First-principles data

CTe2 (P42/mnm), at 1.5 GPa | HSE06+D3 | lattice constant a: 6.613 Å | lattice constant c: 4.436 Å | density: 4.575 g/cm³ | mean distance to the nearest neighbour: 1.894 Å | shortest distance from Te to its first shell of neighbours: 1.894 Å | longest distance from Te to its first shell of neighbours: 1.894 Å
N3 O1 Ta1 Y2 (Immm), P = 10 GPa | HSE06 hybrid DFT | calculated band gap: 1.10 eV
La2Au4AgSn3 (P-4m2) | DFT (PBEsol) | volume: 23.2 Å³/atom
La2FeCoO6 (R-3) | DFT (PBEsol) | magnetic moment: 0.50 μB/atom
Cu5 Ga1 Zn2 (I4/mmm), under uniaxial strain of +3.6% in the [110] direction | r2SCAN meta-GGA | density of states within about 0.2 eV of the Fermi level: 0.259 states/eV per atom | energy relative to the unstrained cell: 1.138 meV/atom | uniaxial stress, positive in tension: 1.521 GPa
Ge1 Ir7 Si6 (P4/mmm) | DFT (PBEsol) | density of states within about 0.4 eV of the Fermi level: 0.469 states/eV per atom
Cl4 Hf1 (P2/c), +2% equibiaxial strain in (001) | PET-MAD-S 1.6+D3(BJ) (machine-learned potential) | volume: 28.1 Å³/atom [lab value: unstrained Cl4 Hf1 (P2/c): volume = 27.35 Å³/atom (diffraction)]
Co1 Hf2 Zr1 (Cmc2₁), under uniaxial strain of -1.6% in the [100] direction | HISS | volume: 19.5 Å³/atom
Al2 Co1 Ga1 (Cmcm) | MACE-MPA-0 (machine-learned potential) | formation energy: -0.32 eV/atom
Hg3 Mg3 Se4 Te2 (P3m1), P = 2 GPa | r2SCAN meta-GGA | lattice constant a: 4.349 Å | lattice constant c: 21.14 Å | density: 5.974 g/cm³ | mean distance to the nearest neighbour: 2.614 Å | shortest distance from Mg to its first shell of neighbours: 2.539 Å | longest distance from Mg to its first shell of neighbours: 2.762 Å
O5 Se1 Sn1 (C2/c) | HSE06 hybrid DFT | calculated band gap: 3.65 eV
La2NP (P4/nmm) | r2SCAN meta-GGA | formation energy: -1.57 eV/atom
Ba2 Cd1 N2 (I4/mmm), under uniaxial strain of -0.5% in the [110] direction | DFT (PBEsol) (remark: doubtful) | electron effective mass: 0.96 m_e
Al5 Pd3 (Pmmm) | DFT (PBEsol) | elastic Debye temperature: 367.1 K
Ni1 Ru3 W2 (Cm), +1.2% equibiaxial strain in (100) | optPBE-vdW | volume: 14.6 Å³/atom
LuPtSi (I41md) | MACE-MPA-0 (machine-learned potential) | shear modulus (Hill average): 28.92 GPa | Young's modulus (Hill average): 80.18 GPa | elastic constant C11: 131.7 GPa | elastic constant C12: 92.93 GPa | elastic constant C13: 118.0 GPa | elastic constant C33: 187.0 GPa